Simulation summary

At the r2SCAN level, HfTi2Te6 [P-31c, No. 163] shows an electronic DOS in a window of about ±0.4 eV centered on the Fermi energy of 0.427 states/eV per atom.
According to r2SCAN, CaPbSn2Te4 [P2/m, No. 10] has an atomic volume of 33.4 Å³ per atom.
As measured, NbPt3 (P21/m) at ambient pressure has a volume of 15.35 Å³/atom (diffraction). According to PET-OMAD-S (machine-learned potential), β-NbPt3 (at a pressure of 15 GPa) has an atomic volume of 14.6 Å³ per atom.
According to MACE-MPA-0 (machine-learned potential), MgSn3 [Pm-3m, No. 221] (remark: without LO-TO splitting) has a maximum zone-center phonon frequency (no LO-TO splitting) of 141 cm-1.
According to PBEsol, ZnMgSe2 [P1, No. 1] has an E_f of -0.92 eV/atom.
According to BEEF-vdW, Cu2CdSnSe3Te [Amm2, No. 38] (remark: doubtful: it includes the strain energy of another functional's geometry) has an E_f of -0.30 eV/atom.
According to r2SCAN+rVV10, C10H10Au2Cl2N2Se2 [P-1, No. 2] has a computed bandgap energy of 1.92 eV.
In the lab, PdSn3 (Cmce) shows a volume of 22.45 Å³/atom (diffraction). According to PBEsol, PdSn3 [Pmmn, No. 59] has an atomic volume of 22.7 Å³ per atom.